Comparing methods with experiment: superconducting temperature

Ti3P-type Nb3Si
- calculated, isotropic Eliashberg theory in PBEsol: 0.3 K
- calculated, PBEsol, by Allen and Dynes formula: 0.35 K
- calculated, PBEsol: 0.31 K
- calculated, PBEsol, by McMillan's formula: 0.35 K
- calculated, anisotropic Eliashberg theory in PBEsol: 0.3 K
- expt.: 0.3 K (Ti3P type)

Ti2InN (P63/mmc)
- calculated, r²SCAN: 1 K
- calculated, r2SCAN, by McMillan's formula: 1.2 K
- calculated, isotropic Eliashberg theory in r2SCAN: 1 K
- calculated, anisotropic Eliashberg theory in PBEsol: 1.3 K
- calculated, anisotropic Eliashberg theory in r2SCAN: 1.9 K
- expt.: 7.3 K (Cr2AlC type, polycrystal, resistivity)
- expt.: 7.5 K

Sc5Rh4Si10 (P4/mbm)
- calculated, PBEsol: 5.7 K
- calculated, PBEsol, by McMillan's formula: 6.2 K
- calculated, PBEsol, by Allen and Dynes formula: 6.5 K
- expt.: 8.54 K

LaRhGe3 (I4mm)
- calculated, r²SCAN: 0.14 K
- calculated, r2SCAN, by McMillan's formula: 0.17 K
- calculated, r2SCAN, by Allen and Dynes formula: 0.17 K
- expt.: 0.39 K (by heat capacity, on a single crystal)

PdGa5 (I4/mcm)
- calculated, r2SCAN, by McMillan's formula: 0.91 K
- calculated, r²SCAN: 0.77 K
- calculated, r2SCAN, by Allen and Dynes formula: 0.93 K
- expt.: 1.6 K (by magnetisation and heat capacity)

A15 Nb3Si
- calculated, anisotropic Eliashberg theory in PBEsol: 22.4 K
- calculated, r2SCAN, by Allen and Dynes formula: 26 K
- calculated, isotropic Eliashberg theory in PBEsol: 22.5 K
- calculated, r2SCAN, by McMillan's formula: 23 K
- calculated, r²SCAN: 25 K
- expt.: 18 K (on a sample that was 50–70% A15 phase)
- expt.: 19 K (A15, highest reported, composition may deviate from 3:1)
- expt.: 18.2 K (A15)

Ca2InN (Cmcm)
- calculated, anisotropic Eliashberg theory in r2SCAN: 3.9 K
- calculated, isotropic Eliashberg theory in r2SCAN: 2.9 K
- calculated, r²SCAN: 2.9 K
- calculated, isotropic Eliashberg theory in PBEsol: 1.6 K
- calculated, r2SCAN, by McMillan's formula: 3.1 K
- expt.: 0.6 K (from the heat capacity's jump, on a polycrystal)

beta-Sn (I41/amd)
- calculated, r2SCAN, by Allen and Dynes formula: 3.7 K
- calculated, PBEsol + spin-orbit coupling: 2.8 K
- calculated, r2SCAN, by McMillan's formula: 3.6 K
- calculated, Eliashberg theory (on r2SCAN's linear response, with PBEsol's spin-orbit correction), by isotropic Eliashberg theory: 3.5 K
- calculated, r²SCAN: 3.3 K
- expt.: 3.72 K (bulk)

SnTaS2 (P63/mmc)
- calculated, PBEsol + spin-orbit coupling, by Allen and Dynes formula: 1.1 K
- calculated, PBEsol + spin-orbit coupling: 0.92 K
- calculated, PBEsol + spin-orbit coupling, by McMillan's formula: 1.1 K
- expt.: 2.95 K
- expt.: 3 K (by electrical resistivity, on a single crystal)

Pd16S7 (I-43m)
- calculated, r2SCAN, by Allen and Dynes formula: 2.1 K
- calculated, r²SCAN: 1.7 K
- calculated, isotropic Eliashberg theory in r2SCAN: 1.5 K
- calculated, r2SCAN, by McMillan's formula: 2 K
- calculated, anisotropic Eliashberg theory in r2SCAN: 1.6 K
- expt.: 1.63 K (cubic, nominal Pd2.2S)

CuAl2-type Ta2Ni (I4/mcm)
- calculated, r²SCAN: 1.6 K
- calculated, isotropic Eliashberg theory in PBEsol: 2.4 K
- calculated, r2SCAN, by Allen and Dynes formula: 1.9 K
- calculated, PBEsol + spin-orbit coupling: 2.8 K
- calculated, PBEsol + spin-orbit coupling, by McMillan's formula: 3.1 K
- expt.: 0.9 K (C16)

SrPtGe3 (I4mm)
- calculated, PBEsol + spin-orbit coupling, by McMillan's formula: 0.22 K
- calculated, r2SCAN, by Allen and Dynes formula: 0.57 K
- calculated, r²SCAN: 0.48 K
- calculated, PBEsol + spin-orbit coupling, by Allen and Dynes formula: 0.22 K
- calculated, PBEsol + spin-orbit coupling: 0.19 K
- expt.: 1 K (BaNiSn3 type, polycrystal, resistivity)